{"compound": "KSnH", "space_group": "Ama2", "method": "HSE06 hybrid DFT", "lattice constant a [Å]": 4.665, "lattice constant b [Å]": 13.15, "unit cell dimension c [Å]": 5.513, "crystal density [g/cm³]": 3.119, "average nearest-neighbor distance [Å]": 2.087, "d_min(Sn–first shell) [Å]": 1.803}
{"compound": "RbKLi2Se2", "space_group": "P4mm", "method": "PBEsol+D3(BJ)-ATM", "static ε_r": 7.8}
{"compound": "Ag", "space_group": "Fm-3m", "method": "DFT (PBEsol)", "electron-phonon coupling parameter": 0.124, "300 K electron mean free path [nm]": 52.85, "lab value": "electron–phonon coupling constant = 0.1 (empirical, from tunnelling, Tc and specific heat)"}
{"compound": "RbHgP", "space_group": "P4/nmm", "method": "rSCAN", "remark": "doubtful: it includes the strain energy of another functional's geometry", "heat of formation [eV per atom]": -0.22}
{"compound": "Li2TlI3", "space_group": "P-4m2", "method": "r2SCAN meta-GGA", "electron effective mass m* [m_e]": 0.48}
{"compound": "Y3Cu2PdIn3", "space_group": "P-62m", "method": "PET-MAD-S 1.6 (machine-learned potential)", "remark": "doubtful: it relaxed to a cell whose proportions differ from the given one's by over 8%", "elastic-constant Debye temperature T_D [K]": 255.1}
{"compound": "Zn2SiSeS3", "space_group": "P1", "method": "PET-OMAD-S (machine-learned potential)", "lowest zone-centre optic mode frequency (negative when imaginary) [cm⁻¹]": 88.27}
{"compound": "PtCu3", "space_group": "C2/m", "method": "r2SCAN+SOC", "heat of formation [eV per atom]": -0.11, "lab value": "PtCu3 (Pm-3m): formation enthalpy = -43.19 kJ/mol (powder, direct synthesis calorimetry)"}
{"compound": "La2TaNb3Ir4", "space_group": "C222", "method": "DFT (PBEsol)", "heat of formation [eV per atom]": -0.50}
{"compound": "LiNbS3", "space_group": "R3c", "method": "r2SCAN meta-GGA", "heat of formation [eV per atom]": -1.12}
{"compound": "TiZrSnSe6", "space_group": "R3", "method": "rVV10", "cell volume per atom [Å3/atom]": 25.4}
{"compound": "Ca4TaNbN6", "space_group": "C2", "method": "DFT (PBEsol)", "theoretical energy gap [eV]": 1.09}